## Ti4Ni4GeSi3 (space group Pm)
MACE-MPA-0 (machine-learned potential) results
formation energy: -0.81 eV atom⁻¹

## CoCu₅Ni₄ (space group No. 187)
EAM (force field) results
single-crystal elastic constant C44: 47.59 GPa
ν_VRH: 0.285
longitudinal acoustic velocity (polycrystalline average): 4.942 km/s
aggregate shear-wave velocity VS: 2.708 km/s
elastic Debye temperature θD: 398.1 K

## C₅Si₄Ta (space group No. 156)
GFN1-xTB (tight binding) results
DOS near EF (about ±0.2 eV): 0.318 states/eV per atom

## CrNiP (space group No. 62)
DFT (PBE) results
formation energy: -0.52 eV atom⁻¹

## MgCdZnS3 (space group P3m1), +2.4% biaxial strain in the (0001) plane
DFT (PBE) results
mh* (harmonic average over directions): 0.506 m₀
energy relative to the unstrained structure: 8.054 meV atom⁻¹
average of the two in-plane principal stresses (tension taken as positive): 2.405 GPa

## CdO₂Sn (space group No. 99), at the lattice parameters of MgSnO₂
HSE06@PBE results
theoretical band-gap energy: 1.09 eV

## CoNi₃Si₄ (space group No. 26), (001)-plane biaxial strain: +1.6%
GFN1-xTB (tight binding) results
remark: doubtful: it relaxed to a cell whose proportions differ from the given one's by over 8%
atomic volume: 13.6 Å3/atom

## hafnium oxysulfide (space group No. 198)
DFT-LDA results
theoretical band-gap energy: 2.70 eV

## ordered Sn₀.₂Si₀.₈ (space group No. 5), at the lattice parameters of GeSi₄
HSE06@PBE results
theoretical minimum vertical band gap: 1.563 eV

## simple cubic elemental antimony, at 0.5 GPa
LAK results
atomic volume: 31.2 Å3/atom
experimental value: Sb (Pm-3m) at ambient pressure: volume 31.55 Å³/atom (diffraction)

## AuPb₄Rh (space group No. 97), uniaxial strain ∥ [110]: +1.6%
DFT (PBEsol) results
theoretical band-gap energy: 0.00 eV

## ordered Ba₀.₅Ca₀.₅Si₂ (space group No. 10)
PET-OMAD-S (machine-learned potential) results
remark: without LO-TO splitting
ω_max(Γ): 433 cm^-1